DFT results

crystal	symmetry	system	theory	remark	volume [Å³ per atom]	experiment
ordered PbS$_{0.4}$Se$_{0.4}$Te$_{0.2}$	R$\bar{3}$m	-	PBEsol	-	28.2	-
NiFeB$_{2}$	Pmn2$_{1}$	+1% isotropic strain within the (001) plane	LDA	-	7.6	-
In$_{9}$ScLa$_{2}$	P$\bar{3}$m1	+2% isotropic strain within the (0001) plane	PBEsol	-	25.4	-
WIrO4	P-421m	-	PBEsol	-	11.0	-
rocksalt NbC	-	-	LDA	-	10.8	volume = 11.16 Å³/atom (diffraction)
PbCd$_{2}$BeSe$_{4}$	Pmm2	-	PET-OMat-S (machine-learned potential)	-	28.0	-
AlTaHfC	P$\bar{3}$m1	[0001] axis strained uniaxially by -1.2%	PBE	-	15.4	-
spinel In$_{2}$CdSe$_{4}$	-	-	r²SCAN	-	26.8	-
AlAs	-	[111] axis strained uniaxially by -1%	MACE-MPA-0 (machine-learned potential)	-	23.3	unstrained AlAs (F-43m): volume = 22.67 Å³/atom (diffraction)
Al$_{3}$PAs$_{2}$	I$\bar{4}$m2	[001] axis strained uniaxially by +1.2%	PBE	-	22.7	-
In	Im$\bar{3}$m	-	PBE	-	27.3	In (I4/mmm): volume = 26.02 Å³/atom (diffraction)
MoSi2-type ZnTi$_{2}$	-	-	PET-MAD-S 1.6 (machine-learned potential)	doubtful: it relaxed to a cell whose proportions differ from the given one's by over 8%	16.2	-
1T-TiSe$_{2}$	-	at p = 6 GPa	r²SCAN+D3(BJ)	-	19.4	TiSe2 (P-3m1) at ambient pressure: volume = 21.80 Å³/atom (diffraction)
cubic La$_{2}$O$_{3}$	Ia$\bar{3}$	-	PBE	-	18.5	volume = 18.62 Å³/atom (diffraction)
InGaS2	P-6m2	at 1.5 GPa	PBEsol+D3	-	22.2	-
ZnSiN2	R3m	-	PBEsol+D3(BJ)	-	10.3	-
ordered Sc$_{0.25}$Ga$_{0.25}$Al$_{0.5}$N	P3m1	P3m1 atomic arrangement with 20% mixed pairs	MACE-MPA-0 (machine-learned potential)	-	11.8	-
tetragonal CuBa$_{2}$Tl$_{2}$O$_{6}$	-	-1.5% isotropic strain within the (100) plane	PBE	-	16.2	unstrained CuBa2Tl2O6 (Cmce): volume = 15.87 Å³/atom (diffraction)
Si5C	I-4m2	-1% uniaxial strain along [001]	GFN1-xTB (tight binding)	-	17.8	-
CoCu	I41/amd	-	PBE	-	11.4	-
Zn3SeTe2	P3m1	-	SevenNet-0 (machine-learned potential)	-	27.6	-
SnGeSi2O8	Pm	at 5 GPa	MACE-MPA-0 (machine-learned potential)	-	9.4	-
InGa2AlSb4	Pmm2	at 2 GPa	PBEsol	-	29.0	-
ordered Sn$_{0.75}$Si$_{0.25}$C	P$\bar{4}$3m	-	PBEsol	-	14.3	-
O3-type CrNaS$_{2}$	-	-	PBEsol	-	17.4	volume = 17.77 Å³/atom (300 K, diffraction)
Cu2O	Pn-3m	+1.5% uniaxial strain along [111]	PBE	-	13.3	unstrained Cu2O (Pn-3m): volume = 12.96 Å³/atom (diffraction)
ZnGeN$_{2}$	P$\bar{6}$m2	-	rVV10	-	13.8	ZnGeN2 (Pna21): volume = 11.40 Å³/atom (diffraction)
ordered Ga$_{0.75}$Al$_{0.25}$Te$_{0.125}$Se$_{0.875}$	P3m1	at p = 2 GPa	PET-OMat-S+D3(BJ) (machine-learned potential)	-	23.8	-
ordered PbHf$_{0.5}$Ti$_{0.5}$O$_{3}$	R3m	-	WC	-	13.1	-
SnVAs$_{2}$Cl$_{2}$	P2/m	at p = 1.5 GPa	rVV10	-	22.1	-
half-Heusler BiNiY	F$\bar{4}$3m	-	PBEsol	-	21.7	-
MgPbSSe	Pmm2	-	PET-OMat-S (machine-learned potential)	-	26.7	-